First-principles data

Within DFT-PBEsol, CoAuBi3 [P2_1/m] (+1% biaxial strain in the (001) plane) is found to have a mean atomic volume of 24.0 Å^3/atom.
Ti4NiCu [P4/mmm] was studied in DFT-PBEsol, where its mean atomic volume equals 14.5 Å^3/atom.
Within DFT-PBEsol, Zr3Sc3Ru2Au4 [I4/mmm] is found to have a mean atomic volume of 18.2 Å^3/atom.
Within r2SCAN+D3(BJ), YAlSe3 [R3m] is found to have a mean atomic volume of 24.6 Å^3/atom.
Within PET-OMAD-S (machine-learned potential), TlPS2TeSe [P1] is found to have a mean atomic volume of 27.8 Å^3/atom.
CaRu2Zn2B [P4/mmm] was studied in HISS, where its mean atomic volume equals 15.8 Å^3/atom.
When AuSn (P63/mmc) is measured, the volume is 22.35 Å³/atom (diffraction). Within AM05, AuSn [P6/mmm] is found to have a mean atomic volume of 23.5 Å^3/atom.
Within PET-OMat-S (machine-learned potential), VTiSiC3 [P3m1] (at 1.5 GPa) is found to have a mean atomic volume of 11.7 Å^3/atom.
CdB2PbO6 [R-3] was studied in r2SCAN+rVV10, where its mean atomic volume equals 11.2 Å^3/atom.
Within PET-OMAD-S (machine-learned potential), HfTiGe2Si2 [C2] is found to have a mean atomic volume of 15.7 Å^3/atom.
Nb2AuC [R3m] was studied in hybrid DFT (HSE06), where its mean atomic volume equals 14.8 Å^3/atom.
In the lab, KLiSe (P4/nmm) at ambient pressure shows a volume of 24.62 Å³/atom (diffraction). Within PET-OMat-S+D3(BJ) (machine-learned potential), KLiSe [P4/nmm] (at 1.5 GPa) is found to have a mean atomic volume of 22.2 Å^3/atom.
Within BEEF-vdW, TaW3 [Cmcm] is found to have a mean atomic volume of 16.6 Å^3/atom.
Within PET-MAD-S 1.6 (machine-learned potential), CsAuF6 [R-3] is found to have a mean atomic volume of 17.8 Å^3/atom.
Within DFT-PBEsol, Sc2YAlN4 [P4mm] is found to have a mean atomic volume of 11.5 Å^3/atom.
SrGa [C2/m] was studied in DFT-PBEsol, where its mean atomic volume equals 33.0 Å^3/atom.